Simulation summary

At the DFT-r2SCAN level, AlAsSSe3 [P1, No. 1] (uniaxial strain ∥ [010]: -0.8%) shows a volume of 27.0 Å³/atom.
At the DFT-HSE06 level, K2Au2TiTe4 [C222] shows a volume of 31.4 Å³/atom.
At the DFT-PBEsol level, intermetallic MnFe4Pt2Ni [P2/m, No. 10] (ordered P2/m structure) (remark: doubtful: it relaxed to a cell whose proportions differ from the given one's by over 8%) shows a volume of 12.3 Å³/atom.
According to optPBE-vdW, the niobium gallium carbide Nb6Ga2C [I4/mmm, No. 139] has a volume of 16.5 Å³/atom.
According to DFT-PBEsol, the magnesium mercury zinc telluride MgHgZn2Te4 [Aem2, No. 39] has a volume of 30.8 Å³/atom.
At the BEEF-vdW level, CdHg3Se2Te2 [Cmm2, No. 35] shows a volume of 34.8 Å³/atom.
At the DFT-r2SCAN level, Sc3GaAl3N7 [R3m] (+2% uniaxial strain along [1-100]) shows a volume of 9.9 Å³/atom.
At the DFT-PBEsol level, intermetallic TaNbCo4 [P63mc, No. 186] shows a volume of 12.2 Å³/atom.
At the MACE-MPA-0 (machine-learned potential) level, the calcium hafnium sulfide Ca6HfS8 [Fm-3m, No. 225] (uniaxial strain ∥ [111]: -3%) shows a volume of 24.1 Å³/atom.
At the DFT (LDA) level, SrCu2SiTe4 [I222, No. 23] shows a volume of 26.4 Å³/atom.
At the DFT-r2SCAN level, ZnCd5Se3Te3 [Pm, No. 6] shows a volume of 30.9 Å³/atom.
At the DFT-PBEsol level, the lanthanum indium nitride La3InN2 [P63/mmc, No. 194] shows a volume of 22.5 Å³/atom.
At the DFT-r2SCAN level, 2H-BaNiO3 [P63/mmc, No. 194] (+1% (11-20) biaxial strain) shows a volume of 13.4 Å³/atom. Experiment gives unstrained BaNiO3 (P63/mmc) a volume of 13.20 Å³/atom (diffraction).
According to SevenNet-l3i5 (machine-learned potential), Hf2VSn [P4/mmm] (remark: doubtful: it relaxed to a cell whose proportions differ from the given one's by over 8%) has a volume of 19.3 Å³/atom.
According to DFT-PBEsol, ZrIr7 [Fm-3m] (+1% uniaxial strain along [110]) has a volume of 14.7 Å³/atom.
According to DFT-r2SCAN, intermetallic Zr10Cu4InGa [Cmmm, No. 65] (under 10 GPa pressure) has a volume of 17.8 Å³/atom.
According to DFT-r2SCAN, intermetallic Ag8Co [I4/mmm, No. 139] (remark: not the ground state) has a volume of 16.8 Å³/atom.
At the DFT-HSE06 level, Ag2ZnSiS4 [Pc] (at 6 GPa) shows a volume of 19.5 Å³/atom.
At the PET-OMat-S (machine-learned potential) level, TiMoNiRu5 [Pmm2] shows a volume of 13.9 Å³/atom.
At the MACE-MPA-0 (machine-learned potential) level, intermetallic Ti2Pd5Cu [I4/mmm, No. 139] shows a volume of 14.8 Å³/atom.
According to MACE-MPA-0 (machine-learned potential), intermetallic Nb6MoPd [Cmmm, No. 65] has a volume of 17.5 Å³/atom.
According to DFT-PBEsol, Cd3Hg2S3Te2 [I-4m2] (-1.2% uniaxial strain along [001]) has a volume of 28.5 Å³/atom.
At the DFT-PBEsol level, Cd3SSe2 [P3m1, No. 156] (uniaxial strain ∥ [0001]: +3.6%) shows a volume of 27.2 Å³/atom.
At the PET-OMAD-S+D3(BJ) (machine-learned potential) level, wurtzite ZnTe [P63mc] (-1% uniaxial strain along [11-20]) shows a volume of 26.9 Å³/atom. In the lab, unstrained ZnTe (P63mc) shows a volume of 27.59 Å³/atom (diffraction).
At the DFT-PBEsol level, Co2V2Se3S3 [Pm, No. 6] shows a volume of 15.5 Å³/atom.
According to DFT-PBEsol, the aluminum gallium oxide AlGaO3 [C2/c, No. 15] (-0.8% (001) biaxial strain) has a volume of 9.7 Å³/atom.
According to DFT-PBEsol, the copper gallium indium oxide Cu2GaInO4 [P-3m1, No. 164] has a volume of 12.3 Å³/atom.
At the r2SCAN+D3(BJ)-ATM level, C4Br4S3 [P-1, No. 2] (-0.75% (010) biaxial strain) shows a volume of 22.9 Å³/atom.
According to DFT-r2SCAN, intermetallic Rh3Mg2In [P4/mmm, No. 123] has a volume of 15.3 Å³/atom.
At the MACE-MPA-0 (machine-learned potential) level, the niobium oxide Nb2O5 [Pmma, No. 51] shows a volume of 13.2 Å³/atom. As measured, Nb2O5 (C2/c) has a volume of 11.91 Å³/atom (diffraction).
According to DFT-r2SCAN, the barium silver yttrium oxide Ba4AgYO6 [Cmcm, No. 63] (under 20 GPa pressure) has a volume of 15.7 Å³/atom.
According to mBEEF, the rubidium cobalt hydride Rb3CoH6 [Fm-3m, No. 225] has a volume of 16.2 Å³/atom.